LiCaP3O9 (P-1): theory against experiment

### Volume
| source | value | notes |
|---|---|---|
| expt. | 11.76 Å³/atom | 296 K, diffraction |
| r²SCAN+rVV10 | 11.57 Å³/atom | calculated |
| DFT-r2SCAN | 11.85 Å³/atom | calculated |